DFT results

## trigonal GaPNSb (space group P3m1), on the lattice of GaBNSb
LDA results
density of states within about 0.2 eV of the Fermi energy: 0.296 states/eV per atom
mean magnitude of the group velocity on the Fermi surface: 5.456 10⁵ m/s

## SrCaHfTiO6 (space group F-43m), on the lattice of SrCaHfZrO6
r²SCAN results
electron effective mass: 0.76 m_e

## GaBNP (space group P3m1), at 5 GPa
PBE0@PBE results
calculated E_g (direct): 2.055 eV

## Ti2Pt2GeSi (space group P-4m2)
PET-OMat-S (machine-learned potential) results
C44: 83.18 GPa
isotropic Poisson ratio (VRH): 0.322
longitudinal sound speed in the polycrystalline material: 5.105 km s⁻¹
shear sound speed (polycrystalline): 2.617 km s⁻¹
elastic Debye temperature θ_D: 336.2 K

## Mn2PVS6, 2D form
GGA-PBE results
heat of formation: -0.47 eV atom⁻¹

## tetragonal Al2GaInN4 (space group I-4), at 5 GPa
r²SCAN results
calculated E_g (direct): 2.711 eV

## thortveitite-type scandium disilicate, -1% biaxial strain in the (001) plane
PET-OMat-S+D3(BJ) (machine-learned potential) results
atomic volume: 11.5 Å³/atom
observed: unstrained Sc2Si2O7 (C2/m): volume 11.47 Å³/atom (diffraction)

## AuNiPdSn (space group P3m1), +1.2% biaxial strain in the (11-20) plane
GGA-PBE results
atomic volume: 18.8 Å³/atom